First-principles data

Task: estimate the HISS result for GaZnCuSe<sub>3</sub>(010) (Cm) (7.9 Å film).
Answer: computed E<sub>gap</sub> 2.79 eV

Q: What does HISS+SOC give for TiPdSi (Pnma)?
A: The computed E<sub>gap</sub> is 0.00 eV.

Task: estimate the HSE06 result for Sn<sub>2</sub>Cd<sub>2</sub>MgSe<sub>5</sub>(11-20) (R3m) (8.1 Å film).
Answer: computed E<sub>gap</sub> 1.28 eV

Q: What does HISS give for InPd<sub>2</sub>Ti<sub>2</sub> (P4/mbm)?
A: The computed E<sub>gap</sub> is 0.00 eV.

Task: estimate the HSE06 result for Mo<sub>7</sub>Ta(10-10) (R-3m) (5.1 Å film).
Answer: computed E<sub>gap</sub> 0.00 eV

Q: What does HSE06 give for Zn<sub>2</sub>SrP<sub>2</sub> (I4/mmm)?
A: The computed E<sub>gap</sub> is 0.89 eV.
In the lab, Zn2SrP2 (P-3m1) shows a band gap of 1.7 eV (powder, diffuse reflectance).

Q: What does HISS give for CrInCs<sub>2</sub>I<sub>6</sub>(110) (Fm-3m) (12.5 Å film) (remark: not the ground state; doubtful: the k-mesh, or the interpolation on it, may be too coarse)?
A: The computed E<sub>gap</sub> is 0.72 eV.

Q: What does HISS give for Sn<sub>5</sub>SrTe<sub>6</sub>(010) (C2/m) (20.2 Å film)?
A: The computed E<sub>gap</sub> is 0.74 eV.

Q: What does HSE06 give for GaCdAgTe<sub>2</sub>Se (Cc)?
A: The computed E<sub>gap</sub> is 0.98 eV.

Task: estimate the HISS result for the (10-11) surface of Na2ThAs2 (P-3m1) (6.9 Å film).
Answer: computed E<sub>gap</sub> 0.88 eV

Q: What does HSE06 give for SnPd<sub>2</sub>Ti<sub>2</sub>(0001) (R-3m) (4.7 Å film)?
A: The computed E<sub>gap</sub> is 0.00 eV.

Task: estimate the HISS+SOC result for LiSbS(010) (P2<sub>1</sub>/m) (10.9 Å film).
Answer: computed E<sub>gap</sub> 0.00 eV

Task: estimate the r2SCAN+D3(BJ)-ATM result for In<sub>2</sub>Au<sub>2</sub>Ca(100) (I4/mmm) (8.6 Å film).
Answer: computed E<sub>gap</sub> 0.00 eV

Q: What does HSE06 give for the (001) surface of K2Pd3Te4 (Fmmm) (6.7 Å film)?
A: The computed E<sub>gap</sub> is 1.23 eV.

Task: estimate the r2SCAN result for the (0001) surface of Ta2WCo9 (P-3m1) (6.2 Å film).
Answer: computed E<sub>gap</sub> 0.00 eV

Task: estimate the r2SCAN+SOC result for Zr<sub>5</sub>S<sub>2</sub>(001) (C2/c) (12.7 Å film).
Answer: computed E<sub>gap</sub> 0.00 eV